DFT results

Q: What does HSE06 give for luzonite AlGa₃As₄ [#215]?
A: The theoretical electronic band gap is 1.4 eV.
Experimentally, Ga0.75Al0.25As (alloy, F-43m) has a band gap of 1.81 eV (film, 300 K, direct, reflectivity).

Q: What does PBE give for the barium calcium tin oxide BaCaSn₂O₆ [#225] (remark: doubtful)?
A: The theoretical electronic band gap is 0.9 eV.

Q: What does PBE give for W₄Mo intermetallic [#166]?
A: The theoretical electronic band gap is 0.0 eV.

Task: estimate the LDA result for Sc2Ge2S5 [P-3m1].
Answer: theoretical electronic band gap 0.8 eV

Q: What does r2SCAN give for the cobalt platinum nickel silicide CoPt₂NiSi₄ [#6]?
A: The theoretical electronic band gap is 0.0 eV.

Task: estimate the PBEsol result for a (010) film of TiSi (about 12 Å thick, with Zr for the outermost Ti).
Answer: theoretical electronic band gap 0.0 eV

Q: What does r2SCAN give for the (110) surface of B2 RuTi [Pm-3m] (8.7 Å film)?
A: The theoretical electronic band gap is 0.0 eV.
When bulk RuTi (B2, Pm-3m) is measured, the band gap is 0 eV (a metal, no gap).

Q: What does PBE give for a (010) thin film of PdAuSn₈ intermetallic (thickness ≈ 12 Å, indices referred to the ordered cell)?
A: The theoretical electronic band gap is 0.0 eV.

Task: estimate the HSE06 result for a (110) thin film of tin selenide (about 11 Å thick, with sulfur in place of the outermost selenium).
Answer: theoretical electronic band gap 0.0 eV

Q: What does PBEsol give for the (1 0 0) facet of hafnium tungsten telluride HfWTe₈ [#89] (film 13.0 angstroms in thickness)?
A: The theoretical electronic band gap is 0.0 eV.

Q: What does AM05 give for Ag₂GeS₃ [#36]?
A: The theoretical electronic band gap is 0.6 eV.
When it is measured, the band gap is 1.98 eV (optical absorption edge).

Task: estimate the AM05 result for the sodium lithium tantalum oxide NaLiTa₂O₆ [#146].
Answer: theoretical electronic band gap 3.3 eV